First-principles data

1. MgCdHg4Te6 (P3m1, No. 156): r²SCAN volume 35.2 Å³/atom
2. RbLiZn3O4 (Cm, No. 8): GGA-PBEsol volume 12.5 Å³/atom
3. beta-zirconium(IV) molybdate, under uniaxial strain of -1.5% in the [001] direction: PET-OMAD-S (machine-learned potential) volume 12.8 Å³/atom [lab value: unstrained ZrMo2O8 (C2/c): volume = 13.00 Å³/atom (diffraction)]
4. cubic double perovskite Ba2ErTaO6: MACE-MPA-0 (machine-learned potential) volume 15.3 Å³/atom
5. Sc4HfTiIr6 (C2/m), -0.5% biaxial strain in the (100) plane: GGA-PBEsol volume 16.0 Å³/atom
6. Ti6Zn2AlIn3 (I4mm, No. 107): HSE volume 17.2 Å³/atom
7. Cu2ZnSnS4 (copper zinc tin sulphide) (I-4, No. 82), (001) biaxial strain, ε = +2.4%: PET-OMat-S (machine-learned potential) volume 20.7 Å³/atom [lab value: unstrained Cu2ZnSnS4 (I-4): volume = 20.02 Å³/atom (293 K, diffraction)]
8. Ge3Si2 (R-3m, No. 166): GGA-PBEsol volume 21.6 Å³/atom